{"formula": "Ge2MoN4", "sg": "P63/mmc", "xc": "r2SCAN", "formation energy per atom [eV per atom]": -0.34}
{"formula": "Al₂GeSiAs₂O₁₂", "sg": "Cmm2, orthorhombic", "xc": "r2SCAN", "formation energy per atom [eV per atom]": -2.22}
{"formula": "ZnSc2Se4", "sg": "Fd-3m", "xc": "r2SCAN", "formation energy per atom [eV per atom]": -1.64}
{"formula": "Al₂Zr₆Sc₃Ge₆Te", "sg": "Pmmn, orthorhombic", "xc": "r2SCAN+rVV10", "formation energy per atom [eV per atom]": -0.89}
{"formula": "CoNi₇OSe₁₅", "sg": "P1, triclinic", "xc": "r2SCAN", "formation energy per atom [eV per atom]": -0.32}
{"formula": "PbTiO3", "sg": "Fd-3m", "xc": "r2SCAN+U", "formation energy per atom [eV per atom]": -2.35, "observed": "PbTiO3 (P4mm): formation enthalpy -1191 kJ/mol (single crystal, 298 K, Knudsen effusion mass spectrometry with DSC heat capacities)"}
{"formula": "Ta2VSi2", "sg": "P4/mbm", "xc": "LDA", "formation energy per atom [eV per atom]": -0.58}
{"formula": "Mn₂SrBaO₆", "sg": "P31m, trigonal", "xc": "r2SCAN", "formation energy per atom [eV per atom]": -2.60}
{"formula": "Sc₄YCaO₈", "sg": "P2₁/m, monoclinic", "xc": "r2SCAN", "formation energy per atom [eV per atom]": -3.65}
{"formula": "TaGe₂", "sg": "Pnma, orthorhombic", "xc": "LDA", "formation energy per atom [eV per atom]": -0.24}
{"formula": "Mo₃CaF₂₀", "sg": "P-1, triclinic", "xc": "r2SCAN+U+rVV10", "formation energy per atom [eV per atom]": -2.74}
{"formula": "MoLaSbO₆", "sg": "P-42₁m, tetragonal", "xc": "r2SCAN", "formation energy per atom [eV per atom]": -2.43}
{"formula": "Sn₃Ti₄CaO₁₂", "sg": "I4mm, tetragonal", "xc": "r2SCAN", "formation energy per atom [eV per atom]": -2.72}
{"formula": "Hf8Ni30Sn2C", "sg": "P4/mmm", "case": "no spin", "xc": "r2SCAN", "formation energy per atom [eV per atom]": -0.34}
{"formula": "Sc₇C₅", "sg": "C2/m, monoclinic", "xc": "r2SCAN", "formation energy per atom [eV per atom]": -0.55}
{"formula": "RhBa₂₄Sb₅I₃₀", "sg": "C2/m, monoclinic", "xc": "HSEsol", "formation energy per atom [eV per atom]": -1.79}
{"formula": "Pd₂KRb₃Te₂O₁₀", "sg": "Pmmn, orthorhombic", "xc": "r2SCAN", "formation energy per atom [eV per atom]": -1.32}
{"formula": "Ag₂CsAsSe₃S", "sg": "Ama2, orthorhombic", "xc": "r2SCAN", "formation energy per atom [eV per atom]": -0.39}
{"formula": "orthorhombic CrYO₃", "xc": "r2SCAN+U", "formation energy per atom [eV per atom]": -3.23}
{"formula": "In₃₁HgO₄₈", "sg": "P-1, triclinic", "xc": "r2SCAN", "formation energy per atom [eV per atom]": -1.79}
{"formula": "CuNd₃O₆", "sg": "C2/m, monoclinic", "xc": "r2SCAN", "formation energy per atom [eV per atom]": -2.84}
{"formula": "NaAlSi2As4", "sg": "I-4", "xc": "r2SCAN", "formation energy per atom [eV per atom]": -0.22}
{"formula": "filled skutterudite Fe₄ThP₁₂", "xc": "PBEsol", "formation energy per atom [eV per atom]": -0.81}
{"formula": "RbPbBiTeO6", "sg": "Pmn21", "xc": "r2SCAN", "formation energy per atom [eV per atom]": -1.36}
{"formula": "WSe", "sg": "P63/m", "xc": "r2SCAN", "formation energy per atom [eV per atom]": -0.29}
{"formula": "VO", "sg": "C2/m, monoclinic", "xc": "r2SCAN", "formation energy per atom [eV per atom]": -2.23, "observed": "VO (face-centred cubic, Fm-3m): formation enthalpy -431.8 kJ/mol (298 K)"}
{"formula": "Nb₂TaO₆", "sg": "Pbcn, orthorhombic", "xc": "r2SCAN", "formation energy per atom [eV per atom]": -2.77}
{"formula": "AlMn₅V₄", "sg": "P4/m, tetragonal", "xc": "r2SCAN", "formation energy per atom [eV per atom]": -0.28}
{"formula": "AgSbTe₂", "sg": "R3m, rhombohedral", "xc": "r2SCAN+rVV10", "formation energy per atom [eV per atom]": -0.04, "observed": "AgSbTe2 (Fm-3m): formation enthalpy -44.5 kJ/mol (298 K, EMF)"}
{"formula": "PbLi₂SiO₄", "sg": "I-42m, tetragonal", "xc": "r2SCAN", "formation energy per atom [eV per atom]": -2.33}
{"formula": "PtCo₂N", "sg": "P6₃/mmc, hexagonal", "case": "spin-unpolarized", "xc": "r2SCAN", "formation energy per atom [eV per atom]": 0.14}
{"formula": "Rh₃RuP₃", "sg": "Pnma, orthorhombic", "xc": "r2SCAN", "formation energy per atom [eV per atom]": -0.74}